Computed values

Ge2 N4 Si1 in I-42d, -0.75% equibiaxial strain in (100); PBEsol; E(ε) − E(0) 1.075 meV per atom; average in-plane stress (tensile positive) -2.097 GPa
NiAs-type CrSe; PBE (remark: not the ground state); average DOS within approximately ±0.2 eV of the Fermi level 0.576 states/eV per atom; spin polarization around the Fermi energy 36.17 %; maximum spin magnetic moment on a single atom 3.557 Bohr magnetons [experimental value: ordered moment = 2.9 μB (powder, for Cr, in the basal plane, neutron diffraction)]
Mo1 S2 Se2 Ti1 in P-6m2, -1% equibiaxial strain in (0001); PBE+D3(BJ); average DOS within approximately ±0.2 eV of the Fermi level 0.238 states/eV per atom; E(ε) − E(0) 2.524 meV per atom; average in-plane stress (tensile positive) -1.836 GPa
YAuO2 in P63/mmc, -1.5% biaxial strain in the (0001) plane; MACE-MPA-0 (machine-learned potential); E(ε) − E(0) 4.585 meV per atom; average in-plane stress (tensile positive) -2.867 GPa
α-NiS in P63/mmc, +2.4% equibiaxial strain in (11-20); PBEsol (remark: doubtful); mean Fermi velocity ⟨v_F⟩ 3.342 10⁵ m/s
intermetallic Au2In in P63/mmc; LAK (remark: doubtful: it includes the strain energy of another functional's geometry); formation enthalpy -0.09 eV per atom
HfMoN2 (hafnium molybdenum nitride) in P-6m2, +1% equibiaxial strain in (0001); PBEsol; average DOS within approximately ±0.2 eV of the Fermi level 0.623 states/eV per atom; E(ε) − E(0) 3.351 meV per atom; average in-plane stress (tensile positive) 5.056 GPa
33R-SiC; GFN1-xTB (tight binding); effective mass of electrons 0.58 m0 [experimental value: SiC (α, P63mc): electron mass = 0.6 m_e (averaged effective mass)]
Ca2HfSnO6 (calcium hafnium tin oxide) in Pmm2; MACE-MPA-0 (machine-learned potential); wavenumber of the lowest-lying optical phonon at the Brillouin zone centre (negative if imaginary) -154.2 1/cm
As4 Ga5 Sb1 in Cm, +4.5% axial strain in the [010] direction; GFN1-xTB (tight binding); atomic volume 25.5 Å³ per atom
Li4SrSe2Br2 in P4/mmm, +0.75% uniaxial strain along [110]; PBE; a-axis lattice constant 4.569 Å; length of lattice vector c 11.29 Å; volumetric mass density 3.051 g/cm3; mean nearest-neighbour distance 2.647 Å; shortest Br–X distance (X in the first shell) 2.874 Å; largest Br–ligand distance in the first coordination shell 3.245 Å
MgScAlO4 (magnesium scandium aluminum oxide) in R3m, pressure: 2 GPa; PBEsol; wavenumber of the lowest-lying optical phonon at the Brillouin zone centre (negative if imaginary) 141.1 1/cm